DFT results

r²SCAN predicts that the point defect Nb(Mo) in scheelite-type MoPbO₄ (1 in 4) (remark: doubtful: the moment doesn't fit the electron count, so bands are partly filled on this k-mesh) has a net μ_spin per cell of 0.695 μB and a largest single-site spin moment (m_max) of 0.067 μB.
GGA-PBEsol gives ZnHgCd₃Te₅ (space group Cm) a theoretical band-gap energy of 0.39 eV.
Measurements on GeO2 (P42/mnm) find a band gap of 4.68 eV (rutile, 10 K, optical absorption). HSE06@PBE predicts that tetragonal GeO₂ has a theoretical band-gap energy of 3.54 eV.
GGA-PBEsol predicts that the (112̄0) surface plane of BiTlSeTe (space group R3m) (6.5 Å film) has an E_vac − E_VBM of 4.41 eV.
LDA predicts that Sn₂CdCaO₆ (space group R3) has a hole effective mass (harmonic mean over directions) of 2.326 m_e.
GGA-PBEsol predicts that the point defect Pb(Te)× in Pb₅Se₃Te₂ (space group C2/m) (30-atom cell) has a mean radial displacement of the defect's first coordination shell (positive outward) of -0.019 Å and a displacement d_max of the most displaced host atom of 0.061 Å.
GGA-PBE predicts that Si₇C (space group P4̄3m) has a density of electronic states g(E) within roughly 0.4 eV on either side of the Fermi level of 0.064 states/eV per atom.
LDA predicts that the point defect V(In)× in InCuGeSe₄ (space group I4̄) (35-atom cell, from the pure elements) (remark: doubtful: it includes the strain energy of another functional's geometry) has a formation energy E_f of 3.60 eV.